First-principles data

Calculations on Mg<sub>2</sub>Si (space group Fm-3m) with hybrid DFT (HSE06) yield a volume of 21.2 Å³/atom. As measured, it has a volume of 21.34 Å³/atom (diffraction).
With GFN1-xTB (tight binding), we obtain for AlGaPAs (space group R3m) (uniaxial strain ε = -2% along [0001]) (remark: without LO-TO splitting) a highest zone-center phonon of 403 cm-1.
With DFT (r2SCAN), we obtain for 15R-ZnS (space group R3m) (-4.5% uniaxial strain along [1-100]) a static dielectric constant of 8.3. In the lab, unstrained ZnS (F-43m) shows a static permittivity of 8.37 (300 K).
Calculations on Sc2AsSe (space group P4/mmm) with TM yield a calculated band gap of 0.00 eV.
With DFT (r2SCAN), we obtain for Ag<sub>3</sub>Zn (space group Pmmm) an electron-phonon coupling constant λ of 0.287 and an electrons' mean free path at 300 K of 21.89 nm.
Calculations on Li<sub>7</sub>Ni (space group Fm-3m) with LAK yield a formation energy of 0.12 eV/atom.
Calculations on Fe<sub>3</sub>SnGe<sub>2</sub> (space group P6/mmm) (uniaxial strain ε = -1.5% along [11-20]) with hybrid DFT (HSE06) yield a magnetic moment of 1.32 μB/atom.
Calculations on CdNaRbO<sub>2</sub> (space group C2/m) with DFT (r2SCAN) yield a static dielectric constant of 12.0.
Calculations on CaKRbH<sub>4</sub> (space group I4mm) (+1.8% shear deformation between [001] and [100]) with DFT (r2SCAN) yield an energy relative to the unstrained cell of 0.241 meV/atom and a shear stress of 0.211 GPa.
With BEEF-vdW, we obtain for BeSnSe<sub>2</sub> (space group P6<sub>3</sub>mc) a calculated band gap of 0.23 eV.
With MACE-MPA-0 (machine-learned potential), we obtain for VLiI<sub>3</sub> (space group P6<sub>3</sub>/mmc) (remark: not the ground state) a volume of 38.5 Å³/atom.
With DFT (r2SCAN), we obtain for Ca<sub>2</sub>PF (space group Pmmn) ((001) biaxial strain, ε = +3%) a lowest optical phonon at the zone centre (negative if imaginary) of 88.66 cm⁻¹.
With DFT (PBEsol), we obtain for MgGeZn2S2O2 (space group Pmm2) an electron effective mass of 0.53 m_e.
Calculations on Cd<sub>2</sub>CaAs<sub>2</sub> (space group I4/mmm) with r2SCAN+SOC (remark: doubtful: it includes the strain energy of another functional's geometry) yield a formation energy of -0.53 eV/atom.
With DFT (PBEsol), we obtain for In<sub>2</sub>CdSiO<sub>6</sub> (space group R3) a volume of 11.4 Å³/atom.
With r2SCAN+D3(BJ), we obtain for Ba<sub>4</sub>SiGeO<sub>8</sub> (space group Pmn2<sub>1</sub>) (under an applied pressure of 8 GPa) a volume of 14.9 Å³/atom.
With rev-vdW-DF2, we obtain for SiGe3 (space group R3m) (+3% biaxial strain in the (0001) plane) a volume of 24.2 Å³/atom.
Calculations on Pd3PtGe4 (space group Pm) with PET-MAD-S 1.6 (machine-learned potential) yield a bulk modulus of 123 GPa.
Calculations on MoWTaAg (space group Cmm2) with PET-OMat-S (machine-learned potential) (remark: without LO-TO splitting) yield a highest zone-center phonon of 199 cm-1.
With hybrid DFT (HSE06), we obtain for Cs<sub>2</sub>RbP (space group Fm-3m) a density of 3.935 g/cm³, a mean distance to the nearest neighbour of 3.742 Å, a lattice constant a of 8.641 Å and a mean distance from the Cs site to its 8 nearest neighbours of 3.742 Å.
Calculations on L1₂-ordered AgPt<sub>3</sub> (uniaxial strain ε = +1% along [110]) with MN12-L yield a mean Fermi velocity of 4.457 10⁵ m/s.
Calculations on CsKRb2Mg4As4 (space group I4mm) with PET-OMat-S (machine-learned potential) yield a shear modulus (Hill average) of 15.23 GPa, a Young's modulus (Hill average) of 36.81 GPa, an elastic constant C11 of 57.29 GPa, an elastic constant C12 of 8.78 GPa, an elastic constant C13 of 12.08 GPa and an elastic constant C33 of 23.39 GPa.
Calculations on In<sub>3</sub>AlNP<sub>3</sub> (space group Cm) (+3.6% shear deformation between [100] and [010]) with optPBE-vdW yield a lowest optical phonon at the zone centre (negative if imaginary) of 53.04 cm⁻¹.
With r2SCAN+D3(BJ), we obtain for 3R-WS2 (space group R3m) (+1.5% shear strain between [1-100] and [11-20]) (remark: without LO-TO splitting) a highest zone-center phonon of 438 cm-1. Experimentally, unstrained WS2 (P63/mmc) has a highest zone-centre phonon of 438.3 cm⁻¹ (powder, 300 K, infrared reflectance).